Simulation summary

crystal; symmetry; system; theory; remark; result; measured
La2LuAlO6; #12; +1.6% uniaxial strain along [001], other dimensions held; HSE06@PBE; -; calculated minimum direct energy gap 6.054 eV; -
AgFeC2O6; R-3; -3% uniaxial strain along [0001], other dimensions held; PBE0; not the ground state; net spin moment 0.50 μB/atom; -
SrEu3O4; Pm-3m; -; MACE-MPA-0 (machine-learned potential); -; atomic volume 16.8 Å³/atom; -
18H-SiC; -; -; GFN1-xTB (tight binding); -; atomic volume 11.3 Å³/atom; SiC (R3m): volume = 10.33 Å³/atom (diffraction)